We ran r2SCAN+U on Rh2O3(II)-type Fe2O3 [Pbcn] and found that its mass density is 5.38 g/cc and its energy relative to the most stable decomposition products is 58 meV atom⁻¹. In the lab, Fe2O3 (trigonal, R-3c) shows a density of 5240 kg/m³ (293 K).

We ran r2SCAN meta-GGA on Zr4GaGe7 [I-4m2] and found that its atomic volume is 18 Å3/atom.

We ran r2SCAN meta-GGA on TiV2C [#129] and found that its maximum magnetic moment on an individual atom is 0.98 Bohr magnetons, its magnetization is 0.00 T, its magnitude of the spin polarisation of the Fermi-level density of states is 0.00 % and its energy gain of the FM state over the most stable alternative spin configuration is -63 meV per magnetic atom.

We ran r2SCAN meta-GGA on Ba4Ta25O40 [#10] and found that its mean imaginary relative permittivity ε″ due to interband transitions in the 800–2500 nm range is 5.1, its ⟨σ_abs⟩/V over the 700–1350 nm band for a small sphere in H₂O is 5.9 μm² per μm³ and its ⟨σ_abs⟩/V over the 400–700 nm band for a small sphere in H₂O is 14.0 μm² per μm³.

We ran r2SCAN meta-GGA on the (100) surface of AlMo4S8 [F-43m] and found that its surface energy σ is 0.5 J m-2.

We ran r2SCAN+U+rVV10 on Ca4Fe9O17 [#1] and found that its formation enthalpy is -2.1 eV atom⁻¹.

We ran r2SCAN meta-GGA on orthorhombic rhodium monosilicide and found that its mass density is 7.96 g/cc, its energy relative to the most stable decomposition products is -49 meV atom⁻¹, its cohesive energy of the solid is 5.89 eV atom⁻¹ and its density of states at the Fermi level is 0.27 per eV per atom. In the lab, it shows a density of 8.071 g/cm³ (MnP type, X-ray density).

We ran r2SCAN meta-GGA on Ni4AlSi3 [#146] and found that its elastic shear modulus is 76 GPa and its E is 202 GPa.

When Ca4MnTiO8 [#2] is calculated with r2SCAN+U, the mass density is 3.88 g/cc and the energy relative to the most stable decomposition products is 6 meV atom⁻¹.

We ran r2SCAN meta-GGA on the (001) surface of Ag2MgSiTe4 [I-42m] (remark: may be polar) and found that its surface energy σ is 0.7 J m-2.

We ran r2SCAN+U on the (-111) surface of NiAsO3 [P1] (remark: may be polar) and found that its surface energy σ is 0.8 J m-2.

When the ZrNb3N4(100) surface [#221] is calculated with r2SCAN meta-GGA, the surface energy σ is 1.3 J m-2.

We ran r2SCAN meta-GGA on orthorhombic Mo9Se11 and found that its atomic volume is 22 Å3/atom. In the lab, Mo9Se11 (P63/m) shows a volume of 23.29 Å³/atom (293 K, diffraction).

We ran r2SCAN meta-GGA on MgSbO3 [#146] and found that its mass density is 5.49 g/cc, its energy relative to the most stable decomposition products is 162 meV atom⁻¹ and its cohesive energy of the solid is 4.54 eV atom⁻¹.

When ordered MgSe0.75S0.25 [#160] is calculated with HSE06 hybrid DFT, the calculated band gap is 3.6 eV.

We ran Boltzmann equation in the hybrid HSE06 on Sc2GeTe4 [#12] (temperature: 300) and found that its average κ_L at 300 K (HSE06, BTE) is 0.898 W/m-K, its smallest principal value of the HSE06 BTE lattice thermal conductivity tensor at 300 K is 0.79 W/m-K, its max/min LTC anisotropy at 300 K (DFT-HSE06 + BTE) is 1.33, its average phonon broadening relative to mode frequency at 300 K from the BTE with the HSE06 hybrid functional is 6.62 % and its wave-like tunneling fraction of κ_L at 300 K from the Boltzmann transport equation with HSE06 is 21.67 %.